PET-OMAD-S (machine-learned potential) gives Ag2Te (P63/mmc) (remark: without LO-TO splitting) an ω_max(Γ) of 150 cm⁻¹.

PET-OMat-S (machine-learned potential) predicts that MgSrZnN2 (I4mm) (remark: without LO-TO splitting) has an ω_max(Γ) of 711 cm⁻¹.

DFT-PBEsol predicts that Sc3As2S (P-3m1) (remark: without LO-TO splitting) has an ω_max(Γ) of 305 cm⁻¹.

DFT-HSE06 gives SrPt₃Tl₂ (P6/mmm, No. 191) (remark: without LO-TO splitting) an ω_max(Γ) of 173 cm⁻¹.

DFT-r2SCAN predicts that ScCuPb (F4̄3m, No. 216) (remark: without LO-TO splitting) has an ω_max(Γ) of 212 cm⁻¹.

optB88-vdW gives IrN₂ (Pnnm, No. 58) (remark: without LO-TO splitting) an ω_max(Γ) of 862 cm⁻¹.

DFT-PBEsol gives Nb₄SiCN₂ (Pmm2, No. 25) (remark: without LO-TO splitting) an ω_max(Γ) of 576 cm⁻¹.

Stillinger-Weber (force field) predicts that ordered CdS₀.₂₅Se₀.₇₅ (Pmn2₁, No. 31) (at 3 GPa) (remark: without LO-TO splitting) has an ω_max(Γ) of 363 cm⁻¹.

PET-OMat-S (machine-learned potential) gives Ga₂AlNSb₂ (I4̄m2, No. 119) (remark: without LO-TO splitting) an ω_max(Γ) of 613 cm⁻¹.

DFT-HSE06 gives Nb₂MoZn (P4/mmm, No. 123) (-2.25% uniaxial deformation along [110]) (remark: without LO-TO splitting) an ω_max(Γ) of 260 cm⁻¹.

DFT-PBEsol gives Ti₂VSi₂Ge (Cmmm, No. 65) (remark: without LO-TO splitting) an ω_max(Γ) of 391 cm⁻¹.

MACE-MPA-0 (machine-learned potential) gives Y3NiCu2Al3 (P-62m) (remark: without LO-TO splitting) an ω_max(Γ) of 282 cm⁻¹.

MACE-MPA-0 (machine-learned potential) gives BaIrSnO₆ (P312, No. 149) (remark: not the ground state; without LO-TO splitting) an ω_max(Γ) of 623 cm⁻¹.

DFT (LDA) gives NbSnS2Se2 (P-6m2) (at 1 GPa) (remark: without LO-TO splitting) an ω_max(Γ) of 369 cm⁻¹.

SOGGA11 predicts that CaAlBiO (P6₃mc, No. 186) (remark: without LO-TO splitting) has an ω_max(Γ) of 763 cm⁻¹.

rVV10 predicts that SnCl₂ (C2/m, No. 12) ((100) in-plane biaxial strain of +2.4%, no out-of-plane cell relaxation) (remark: without LO-TO splitting) has an ω_max(Γ) of 223 cm⁻¹.

DFT-HSE06 gives Co₆N (P3̄1m, No. 162) (remark: without LO-TO splitting) an ω_max(Γ) of 574 cm⁻¹.

SevenNet-l3i5 (machine-learned potential) gives Nb₈Al (Fmmm, No. 69) (remark: without LO-TO splitting) an ω_max(Γ) of 321 cm⁻¹.

SevenNet-0 (machine-learned potential) predicts that Al₄AsTe₃ (I4/mmm, No. 139) (remark: without LO-TO splitting) has an ω_max(Γ) of 199 cm⁻¹.

DFT-r2SCAN predicts that Cu₂CrO₂ (P3̄m1, No. 164) (remark: not the ground state; without LO-TO splitting) has an ω_max(Γ) of 631 cm⁻¹.

DFT-r2SCAN predicts that zinc blende BeS (F4̄3m, No. 216) (at 3 GPa) (remark: without LO-TO splitting) has an ω_max(Γ) of 588 cm⁻¹.

DFT-HSE06 predicts that tetragonal Ag₂CdI₄ (I4̄2m, No. 121) (biaxial ε_∥ = +2.4%, (100) plane) (remark: without LO-TO splitting) has an ω_max(Γ) of 137 cm⁻¹.

MACE-MPA-0 (machine-learned potential) gives Sc2PdAu3 (P4mm) (remark: without LO-TO splitting) an ω_max(Γ) of 217 cm⁻¹.

DFT-r2SCAN gives InGa₂Al₃Sb₆ (P3m1, No. 156) (remark: without LO-TO splitting) an ω_max(Γ) of 328 cm⁻¹.

DFT-PBEsol gives FePtNi₁₀ (C2/m, No. 12) (-2.4% uniaxial deformation along [010]) (remark: without LO-TO splitting) an ω_max(Γ) of 305 cm⁻¹.

DFT-PBEsol gives Cu2In2Sn (P-3m1) (remark: without LO-TO splitting) an ω_max(Γ) of 148 cm⁻¹.

DFT-HSE06 gives Lu₃AgGa₂ (P4/mmm, No. 123) (remark: without LO-TO splitting) an ω_max(Γ) of 151 cm⁻¹.

DFT-PBEsol gives CrTiCN (R3m, No. 160) (at 7.5 GPa) (remark: without LO-TO splitting) an ω_max(Γ) of 728 cm⁻¹.

DFT-r2SCAN gives CdScS2 (R-3m) (on the lattice of MgScS2) (remark: without LO-TO splitting) an ω_max(Γ) of 325 cm⁻¹.

PET-OMAD-S+D3(BJ) (machine-learned potential) gives Li₂CaI₄ (Cmmm, No. 65) (remark: without LO-TO splitting) an ω_max(Γ) of 283 cm⁻¹.

DFT-PBEsol gives TaVSi (Imma) (remark: without LO-TO splitting) an ω_max(Γ) of 531 cm⁻¹.

Experiment gives CO2 (alpha-CO2 (cubic), Pa-3) a highest zone-centre phonon of 2344 cm⁻¹ (film, 65 K, infrared transmission spectroscopy). rVV10 predicts that CO2 (R-3m) (at 6 GPa) (remark: without LO-TO splitting) has an ω_max(Γ) of 2259 cm⁻¹.